Simulation summary

Crystal & Space group & Case & Theory & Remark & Result & experimental value \\
\hline
AlCu & R-3m & - & DFT (PBEsol) & - & mean atomic volume 13.3 Å3/atom & AlCu (C2/m): volume 14.03 Å³/atom (diffraction) \\
rock-salt RbCl & Fm-3m & at 2 GPa & PET-OMAD-S (machine-learned potential) & without LO-TO splitting & maximum zone-center phonon frequency (no LO-TO splitting) 141 1/cm & RbCl (Fm-3m): highest zone-centre phonon 118 cm⁻¹ (film, far-infrared transmission) \\
LiCu2Al & Fm-3m & on the lattice of LiAg2Al & LDA (VWN) & - & density of states within about 0.2 eV of the Fermi energy 0.313 states/eV per atom; ⟨v$_F$⟩ 10.44 10⁵ m/s & - \\
CdMgSSe & P3m1 & - & GLLB-SC & - & electron effective mass m* 0.22 mₑ & - \\
MoSiV & F-43m & - & DFT (PBEsol) & - & density of states within about 0.2 eV of the Fermi energy 0.785 states/eV per atom; ⟨v$_F$⟩ 3.273 10⁵ m/s; spin polarization near the Fermi level 9.23 %; highest spin magnetic moment among all atomic sites 1.044 μB & - \\
CdSe & Cmc2$_1$ & - & DFT (PBEsol) & - & mean atomic volume 28.3 Å3/atom & CdSe (P63mc): volume 28.05 Å³/atom (diffraction) \\
As$_2$CaPd$_2$ & I4/mmm & - & DFT (PBEsol) & - & lowest optical phonon frequency at Γ (imaginary shown as negative) 45.34 1/cm & - \\
hcp Hf & P63/mmc & +1% biaxial strain in the (0001) plane & AM05 & - & mean atomic volume 21.8 Å3/atom & unstrained Hf (P63/mmc): volume 22.38 Å³/atom (diffraction) \\
α-Ti & P6$_3$/mmc & pressurized to 15 GPa & DFT (PBE) & - & density of states within about 0.2 eV of the Fermi energy 0.979 states/eV per atom; ⟨v$_F$⟩ 2.740 10⁵ m/s & - \\
B3 AlSb & - & uniaxial [110] strain of +1.5% & revPBE+D3 & - & strain energy per atom 1.698 meV per atom; uniaxial stress (tension positive) 1.190 GPa & - \\
OZn & F-43m & +2.4% biaxial strain parallel to (001), zero out-of-plane strain & WC & - & theoretical direct band gap 0.491 eV & unstrained OZn (zinc blende, F-43m): band gap 3.27 eV \\
CsCl-type YZn & - & (001) plane strained biaxially by +1% & DFT (PBEsol) & - & phonon-limited in-plane resistivity ρ$_{ab}$ at 300 K 61.39 μΩ·cm; c-axis resistivity due to electron-phonon scattering at 300 K 75.16 μΩ·cm; electron-phonon coupling constant λ 0.804; 300 K electron mean free path 1.971 nm & unstrained YZn (β' (ordered beta-brass type), Pm-3m): resistivity 30 μΩ cm (single crystal, 298 K, approximate value) \\